## smithsonite (zinc carbonate) (space group R-3c, rhombohedral), at 10 GPa
GGA-PBEsol results
relative volume change: -6.556 %

## ScInN2 (space group P4/mmm)
GGA-PBEsol results
average electron effective mass: 0.12 mₑ

## Si8CGe7 (space group C2, monoclinic), under biaxial strain of +0.75% in the (001) plane
HSE06@PBE results
calculated VBM–CBM gap: 0.89 eV

## Sn3ZnO4, freestanding sheet, ε_biax = +3% in plane
GGA-PBEsol results
calculated smallest direct gap: 2.600 eV

## hafnium disulphide, freestanding sheet
GGA-PBE results
E_vac − E_VBM: 6.40 eV

## In4GaN3As2 (space group R3m, rhombohedral)
PET-MAD-S 1.6 (machine-learned potential) results
K_0: 89 GPa

## La2CrFeO6 (space group R-3)
GGA-PBE results
remark: doubtful: it includes the strain energy of another functional's geometry
enthalpy of formation: -2.36 eV per atom

## Sr2YNi3O7 (space group Pmm2, orthorhombic)
r²SCAN results
magnetic moment: 0.00 μB/atom

## Hf2Zr2VN5 (space group R-3m)
vdW-DF2 results
enthalpy of formation: -1.73 eV per atom

## actinium dihydride (space group Fm-3m, cubic), -2.25% uniaxial strain parallel to [111]
r²SCAN results
DOS within ~0.2 eV of E_F: 0.286 states/eV per atom
mean Fermi velocity ⟨v_F⟩: 5.987 10⁵ m/s
total energy per atom referenced to zero strain: 3.190 meV atom⁻¹
uniaxial stress (tension positive): -2.627 GPa

## TiCo2Be (space group Fm-3m, cubic)
PET-OMat-S (machine-learned potential) results
average volume per atom: 10.9 Å^3/atom

## fcc antimony
GGA-PBEsol results
DOS within ~0.2 eV of E_F: 0.693 states/eV per atom
mean Fermi velocity ⟨v_F⟩: 13.96 10⁵ m/s

## NbWMo2 (space group Fm-3m, cubic)
GGA-PBE results
stiffness matrix element C44: 92.31 GPa
ħω_p (directional average): 7.493 eV
(ρλ)_avg over directions: 7.312 10⁻¹⁶ Ω m²
ν (Hill average): 0.306
longitudinal sound velocity v_l (polycrystalline): 5.784 km s⁻¹
transverse sound velocity v_t of the polycrystalline aggregate: 3.055 km s⁻¹

## LiZnAuSn (space group F-43m, cubic), at 3 GPa
r2SCAN+SOC results
DOS within ~0.2 eV of E_F: 0.207 states/eV per atom
mean Fermi velocity ⟨v_F⟩: 10.57 10⁵ m/s

## KYAg8 (space group C2/m, monoclinic)
PET-OMAD-S (machine-learned potential) results
G_Hill: 17.13 GPa
VRH Young's modulus: 46.77 GPa

## AlBN2 (space group P3m1, trigonal)
LDA results
calculated smallest direct gap: 2.723 eV

## Ga4BiAs2Sb (space group Pmm2, orthorhombic)
vdW-DF results
calculated VBM–CBM gap: 0.00 eV

## disilicon dinitride oxide (space group Imm2, orthorhombic)
r²SCAN results
average volume per atom: 12.0 Å^3/atom
measured: Si2N2O (Cmc21): volume = 11.81 Å³/atom (diffraction)

## TiNbCo6 (space group P4/mmm), -1.5% biaxial strain in the (001) plane
PET-OMat-S (machine-learned potential) results
average volume per atom: 11.6 Å^3/atom

## HfMo2VO8 (space group P-4m2, tetragonal)
LAK results
magnetic moment: 0.15 μB/atom

## Gd4Mn3Ga8Sn8 (space group P4/mmm, tetragonal)
PBE+U results
largest local magnetic moment (spin contribution): 6.950 Bohr magnetons

## SbBP2 (space group P3m1)
rev-vdW-DF2 results
DOS within ~0.4 eV of E_F: 0.273 states/eV per atom

## GeSiO4 (space group Cmmm), +3% biaxial strain in the (001) plane
PET-OMat-S+D3(BJ) (machine-learned potential) results
total energy per atom referenced to zero strain: 18.02 meV atom⁻¹
average in-plane stress (tensile positive): 10.18 GPa

## ordered In0.5Ga0.5S (space group P-6m2, hexagonal)
PET-OMat-S+D3(BJ) (machine-learned potential) results
G_Hill: 19.00 GPa
VRH Young's modulus: 47.81 GPa
stiffness matrix element C11: 89.60 GPa
stiffness matrix element C12: 28.98 GPa
stiffness matrix element C13: 12.27 GPa
stiffness matrix element C33: 39.73 GPa